DFT results

formula, symmetry, system, functional, remark, result, experiment
BaCuGaP2, I-4m2, -0.5% uniaxial strain along [100], GGA-PBEsol, doubtful, mean ε_trans 0.077 %, -
vanadium telluride VTe, Cmcm, at the lattice parameters of VSe, r²SCAN, -, magnetization M 0.00 μB/atom, -
PbSrSbI, Pmm2, at the lattice parameters of SrPbAsI, rVV10, -, calculated electronic band gap 0.27 eV, -
scandium aluminum nitride ScAlN₂, P3m1, +3.6% [112̄0] uniaxial strain, GGA-PBE, -, ε(0) 12.3, -
lead scandium niobium oxide Pb₂ScNbO₆, P4/mmm, -, GGA-PBEsol, -, volume 13.2 Å³ per atom, -
intermetallic TiNb₃Co₈, P4̄m2, -, MACE-MPA-0 (machine-learned potential), -, elastic tensor component C44 74.66 GPa, -
rhodium oxide RhO₂, Fm3̄m, -, r²SCAN, doubtful: it includes the strain energy of another functional's geometry, enthalpy of formation -0.66 eV atom⁻¹, "RhO2 (P42/mnm): formation enthalpy = -245 kJ/mol, or -0.846 eV per atom (extrapolated from measurements at 850 to 1,050 K, at 298 K, from a solid-state electrochemical cell's emf)"
Ag₅NCl₂, R3̄m, -, PET-OMat-S (machine-learned potential), -, enthalpy of formation 0.21 eV atom⁻¹, -
FePt2Mn, Pmmm, -, GGA-PBEsol, not the ground state, volume 13.8 Å³ per atom, -
cubic AlLaO₃, Pm3̄m, biaxially strained by +2.4% in the (001) plane, HSE06@PBE, -, calculated minimum vertical band gap 4.996 eV, "unstrained AlLaO3 (perovskite, R-3c): band gap = 5.6 eV"
barium strontium titanium oxide BaSrTi₂O₆, Pmm2, -, r²SCAN, -, calculated minimum vertical band gap 2.532 eV, "BaSrTi2O6 (alloy, Pm-3m): smallest direct gap = 3.96 eV (film, optical transmittance)"
As₃In₂GaSe₆Te₃, -, 2D form, GGA-PBEsol, doubtful, electron affinity (EA) 4.30 eV, -